AlLiO2 (P6_3mc); DFT (PBE); volume: 8.3 Å³ per atom; vs measured: AlLiO2 (P41212): volume = 10.52 Å³/atom (diffraction)
Fe4CsAs3P (Amm2); DFT (r2SCAN); volume: 26.5 Å³ per atom
TiRhCuIn (F-43m); DFT (r2SCAN); volume: 15.3 Å³ per atom
CsMgFeSe3 (Cmcm); r2SCAN+rVV10; volume: 27.8 Å³ per atom
CsSb2BSe5 (P-1); r2SCAN+rVV10; volume: 32.4 Å³ per atom
FeCoNiO4 (Imma); r2SCAN+U; volume: 10.2 Å³ per atom
Pd3BrCl5 (Cm); r2SCAN+rVV10; volume: 23.5 Å³ per atom
ordered CrI1.5Cl1.5 (P1); r2SCAN+rVV10; volume: 28.9 Å³ per atom